First-principles data

- YCu2In in P6_3/mmc: r²SCAN volume 18.6 Å³/atom; vs experiment: YCu2In (Fm-3m): volume 17.98 Å³/atom (diffraction)
- Ca5MgTi6O18 in P3: r²SCAN volume 11.2 Å³/atom
- NaMgBO3 in C2/m: r2SCAN+rVV10 volume 12.6 Å³/atom; vs experiment: NaMgBO3 (C2/c): volume 10.02 Å³/atom (295 K, diffraction)
- Sr2(TeO3)Br2 in P1: r²SCAN volume 25.3 Å³/atom
- BaTaO3Br in Cmc2_1: r²SCAN volume 19.3 Å³/atom
- PbNb3S6 in P6_3/mcm: r²SCAN volume 22.0 Å³/atom
- Cs3AgO in P6_3/mmc: r2SCAN+rVV10 volume 37.9 Å³/atom
- Ba2TaO3N in I4mm: r2SCAN+rVV10 volume 16.2 Å³/atom
- Zr3B4N in R-3m: r²SCAN volume 10.8 Å³/atom
- CaTaO2N in Cc: r2SCAN+rVV10 volume 12.3 Å³/atom
- PbSn2GeS4 in Cm: r²SCAN volume 26.1 Å³/atom
- CaFe2O4-type SrIn2O4: r²SCAN volume 13.3 Å³/atom; vs experiment: volume 13.10 Å³/atom (diffraction)
- Lu(SeO3)F in P2_1/c: r2SCAN+rVV10 volume 12.7 Å³/atom
- RbLiS in P4/nmm: r²SCAN volume 23.6 Å³/atom; vs experiment: volume 23.67 Å³/atom (diffraction)
- Fe3Ru4Ge in Im-3m: GGA-PBE volume 13.2 Å³/atom
- In2Sn2Te3 in R-3m: r2SCAN+rVV10 volume 31.3 Å³/atom